Calculated properties

formula & symmetry & system & functional & result & experiment \\
\hline
YNi2SiGe & Pma2 & 2 + 2 superlattice & GGA-PBEsol & average DOS within approximately ±0.4 eV of the Fermi level 0.528 states/eV per atom; isotropic shear modulus μ (Hill approximation) 66.00 GPa; polycrystalline Young's modulus (Hill) 171.8 GPa; Poisson's ratio ν_H in the Hill approximation 0.302; speed of sound (longitudinal, polycrystalline) 5.841 km s⁻¹; transverse acoustic velocity v_T in polycrystalline form 3.111 km s⁻¹ & - \\
BaSrMgZnN & Pmm2 & 2 + 2 superlattice & HSE12 & calculated E_g 0.00 eV & - \\
zinc-blende HgSe & F4̄3m & - & r²SCAN & speed of sound (longitudinal, polycrystalline) 2.954 km s⁻¹; transverse acoustic velocity v_T in polycrystalline form 1.324 km s⁻¹; Θ_D (elastic) 143.6 K & Debye temperature 152 K (zinc blende, from elastic constants) \\
3R beta-CuCNS & - & - & r²SCAN & cell volume per atom 17.0 Å³/atom & CuCNS (Pbca): volume 16.53 Å³/atom (diffraction) \\